Calculated properties

Q: What does PBE give for Li2HfWO6 (space group C2)?
A: The volume is 12.6 Å³/atom.

Q: What does PBE give for CuGaPCl (space group R3m)?
A: The volume is 21.0 Å³/atom.

Task: estimate the PBEsol result for Al3B4Ga2N12Sc3 (space group P3, no. 143).
Answer: volume 9.8 Å³/atom

Task: estimate the r²SCAN result for Sr3P4 (space group Fdd2).
Answer: volume 26.1 Å³/atom
In experiments on it, the volume is 25.90 Å³/atom (diffraction).

Task: estimate the Stillinger-Weber (force field) result for Hg2STe (space group Pmn2_1, no. 31).
Answer: volume 29.0 Å³/atom

Q: What does r²SCAN give for TaNS (space group P4/nmm)?
A: The volume is 12.8 Å³/atom.

Q: What does PBEsol give for AlAuGa (space group P4mm, no. 99)?
A: The volume is 17.9 Å³/atom.

Q: What does PBEsol give for InSn (space group C2/m, no. 12)?
A: The volume is 25.8 Å³/atom.